DFT results

HSE06 gives the titanium molybdenum silicide Ti₃MoSi₂ (Cmmm) a D(E) averaged from about 0.2 eV below to about 0.2 eV above E_F of 0.641 states/eV per atom. r2SCAN gives the Ir-In-Al compound Ir₂InAl (P4/mmm) a D(E) averaged from about 0.2 eV below to about 0.2 eV above E_F of 0.312 states/eV per atom and a Fermi velocity averaged over the Fermi surface of 7.614 10⁵ m/s. r2SCAN gives the Pt-In compound PtIn₂ (Fm-3m) (+1.2% (111) biaxial strain) a D(E) averaged from about 0.2 eV below to about 0.2 eV above E_F of 0.365 states/eV per atom, a Fermi velocity averaged over the Fermi surface of 11.79 10⁵ m/s, an E_strained − E_unstrained of 2.497 meV atom⁻¹ and an average of the two in-plane principal stresses (tension taken as positive) of 1.551 GPa. PBEsol predicts that Co5Pd (P-3m1) has a D(E) averaged from about 0.2 eV below to about 0.2 eV above E_F of 1.092 states/eV per atom, a spin polarisation of the electronic states near the Fermi level of -70.50 % and a maximum local spin moment of 1.773 Bohr magnetons. HSEsol gives CuTe (R3m) a D(E) averaged from about 0.2 eV below to about 0.2 eV above E_F of 0.507 states/eV per atom. WC gives the La-Cu-Al compound LaCu₂Al (P6₃/mmc) a D(E) averaged from about 0.2 eV below to about 0.2 eV above E_F of 0.858 states/eV per atom. AM05 predicts that the Sc-Mg-Zn compound Sc₂MgZn (P4/mmm) has a D(E) averaged from about 0.2 eV below to about 0.2 eV above E_F of 1.017 states/eV per atom. vdW-DF-C09 predicts that the Ni-Co-Pd compound Ni₂Co₃Pd (P-6m2) has a D(E) averaged from about 0.2 eV below to about 0.2 eV above E_F of 1.079 states/eV per atom, a spin polarisation of the electronic states near the Fermi level of -70.05 % and a maximum local spin moment of 1.753 Bohr magnetons. AM05 gives indium(III) telluride (R-3c) a D(E) averaged from about 0.2 eV below to about 0.2 eV above E_F of 0.138 states/eV per atom. r2SCAN predicts that the Zr-Pd-Pt-Al compound Zr₂PdPt₃Al₂ (P3m1) has a D(E) averaged from about 0.2 eV below to about 0.2 eV above E_F of 0.541 states/eV per atom. WC gives HfRuIrTl (F-43m) a D(E) averaged from about 0.2 eV below to about 0.2 eV above E_F of 0.167 states/eV per atom and a Fermi velocity averaged over the Fermi surface of 3.971 10⁵ m/s. r2SCAN gives the Sr-Ag compound SrAg₅ (P6/mmm) a D(E) averaged from about 0.2 eV below to about 0.2 eV above E_F of 0.365 states/eV per atom. SOGGA gives the Ta-Ru-Ir-Co compound TaRuIrCo (Pmmm) a D(E) averaged from about 0.2 eV below to about 0.2 eV above E_F of 0.844 states/eV per atom and a Fermi velocity averaged over the Fermi surface of 3.969 10⁵ m/s. r2SCAN+SOC gives Y2Si (Cmcm) a D(E) averaged from about 0.2 eV below to about 0.2 eV above E_F of 0.399 states/eV per atom. r2SCAN gives CuAl2-type diiron boride a D(E) averaged from about 0.2 eV below to about 0.2 eV above E_F of 0.467 states/eV per atom, a spin polarisation of the electronic states near the Fermi level of -51.66 % and a maximum local spin moment of 2.491 Bohr magnetons. In experiments on Fe2B (I4/mcm), the ordered moment is 1.9 μB (tetragonal CuAl2-type, for Fe). HSE06+D3(BJ) gives Sn3Se2Te4 (P-3m1) a D(E) averaged from about 0.2 eV below to about 0.2 eV above E_F of 0.446 states/eV per atom. r2SCAN gives the Nb-Rh-Hg compound NbRh₂Hg (I4/mmm) a D(E) averaged from about 0.2 eV below to about 0.2 eV above E_F of 0.407 states/eV per atom and a Fermi velocity averaged over the Fermi surface of 5.788 10⁵ m/s. r2SCAN gives Fe3GaAl2 (P4/mmm) (-2.4% biaxial strain in the (001) plane) (remark: doubtful: it relaxed to a cell whose proportions differ from the given one's by over 8%) a D(E) averaged from about 0.2 eV below to about 0.2 eV above E_F of 0.992 states/eV per atom, a spin polarisation of the electronic states near the Fermi level of -67.19 %, a maximum local spin moment of 2.251 Bohr magnetons, an E_strained − E_unstrained of 48.69 meV atom⁻¹ and an average of the two in-plane principal stresses (tension taken as positive) of -10.49 GPa. r2SCAN+rVV10 gives ScGe₂BiSe₅ (P3m1) a D(E) averaged from about 0.2 eV below to about 0.2 eV above E_F of 0.201 states/eV per atom. r2SCAN gives Ti₂SiGe₃ (C2) a D(E) averaged from about 0.2 eV below to about 0.2 eV above E_F of 0.340 states/eV per atom, a free-carrier plasma energy averaged over all directions of 5.062 eV and a directionally averaged resistivity–mean free path product of 13.80 10⁻¹⁶ Ω m². PBEsol+D3(BJ) predicts that Ba₂Au₄ZnGaIn₂ (C222) has a D(E) averaged from about 0.2 eV below to about 0.2 eV above E_F of 0.549 states/eV per atom. WC gives the hafnium niobium fluoride HfNbF₆ (Fm-3m) (remark: doubtful: a missing or small moment may come from starting with too little spin, or none) a D(E) averaged from about 0.2 eV below to about 0.2 eV above E_F of 1.227 states/eV per atom. r2SCAN gives the indium bismuth antimonide In₄BiSb₃ (I4mm) (under 0.5 GPa pressure) a D(E) averaged from about 0.2 eV below to about 0.2 eV above E_F of 0.299 states/eV per atom. WC+SOC gives HfPt3 (Pm-3m) (on the lattice of TiPt3) a D(E) averaged from about 0.2 eV below to about 0.2 eV above E_F of 0.071 states/eV per atom.